rhombohedral Ba$_{2}$PdLi [R3m]
functional: PET-OMat-S (machine-learned potential)
remark: without LO-TO splitting
ω$_{max}$(Γ): 323 cm^-1

3C-SiC [F-43m]
functional: DFT (PBEsol)
remark: without LO-TO splitting
ω$_{max}$(Γ): 789 cm^-1
experiment: highest zone-centre phonon = 797.5 cm⁻¹ (3C (zinc blende), 292 K, FTIR reflectance)

monoclinic CaH$_{4}$Se$_{2}$Br$_{2}$ [C2/m]
functional: DFT (PBEsol)
remark: without LO-TO splitting
ω$_{max}$(Γ): 2198 cm^-1

rhombohedral AuAgCl$_{6}$ [R$\bar{3}$], biaxially strained by -1.5% in the (0001) plane
functional: PBEsol+D3(BJ)-ATM
remark: without LO-TO splitting
ω$_{max}$(Γ): 316 cm^-1

rhombohedral In$_{3}$GaSe$_{6}$ [R3]
functional: DFT (PBEsol)
remark: without LO-TO splitting
ω$_{max}$(Γ): 210 cm^-1

D03 Ta$_{3}$W
functional: HSE06 hybrid DFT
remark: without LO-TO splitting
ω$_{max}$(Γ): 181 cm^-1

Na3SbS4 [I-43m]
functional: DFT (PBEsol)
remark: without LO-TO splitting
ω$_{max}$(Γ): 370 cm^-1

Mg2Ga2Se5 [P-3m1]
functional: rev-vdW-DF2
remark: without LO-TO splitting
ω$_{max}$(Γ): 320 cm^-1

rhombohedral Re$_{4}$S$_{4}$Te$_{3}$Se [R3m], +1% biaxial (0001) strain at constant perpendicular cell length
functional: PET-OMat-S (machine-learned potential)
remark: without LO-TO splitting
ω$_{max}$(Γ): 435 cm^-1

monoclinic W$_{3}$Ni$_{2}$ [C2/m]
functional: DFT (PBEsol)
remark: without LO-TO splitting
ω$_{max}$(Γ): 272 cm^-1

BaCaIn2N2 [Imma], on the lattice of BaSrIn2N2
functional: PET-OMAD-S (machine-learned potential)
remark: without LO-TO splitting
ω$_{max}$(Γ): 573 cm^-1

Na2TaBiO6 [Fm-3m]
functional: MACE-MPA-0 (machine-learned potential)
remark: without LO-TO splitting
ω$_{max}$(Γ): 826 cm^-1

monoclinic Be$_{2}$Pb$_{2}$P$_{3}$Sb [C2]
functional: DFT (PBEsol)
remark: without LO-TO splitting
ω$_{max}$(Γ): 585 cm^-1

orthorhombic BrF$_{5}$ [Cmc2$_{1}$], at 3 GPa
functional: HSE06+D3(BJ)
remark: without LO-TO splitting
ω$_{max}$(Γ): 729 cm^-1

tetragonal ScAlN$_{2}$ [I4$_{1}$/amd], at 8 GPa
functional: r2SCAN meta-GGA
remark: without LO-TO splitting
ω$_{max}$(Γ): 678 cm^-1

trigonal NbZr$_{2}$SiC$_{4}$ [P3m1]
functional: MACE-MPA-0 (machine-learned potential)
remark: without LO-TO splitting
ω$_{max}$(Γ): 579 cm^-1